formula  symmetry  case  functional  result  lab value
K2TaNbO6  Amm2  -0.75% biaxial strain in the (001) plane  hybrid DFT (HSE06)  calculated lowest direct band-gap energy E_dir 3.308 eV  -
demicheleite-(Cl) (BiSCl)  -  -  PBE+D3(BJ)  calculated lowest direct band-gap energy E_dir 1.862 eV  band gap 1.89 eV (experimental value quoted from Springer Materials)
SnGeO4  Cmmm  +1.5% strain applied along the [100] axis  WC  calculated lowest direct band-gap energy E_dir 0.439 eV  -
CaZn3O4  P3m1  -  DFT (PBEsol)  volumetric mass density 4.762 g cm⁻³; mean NN distance 1.993 angstrom; a 3.351 angstrom; c 10.76 angstrom; mean Ca-site bond distance (CN = 4) 2.162 angstrom  -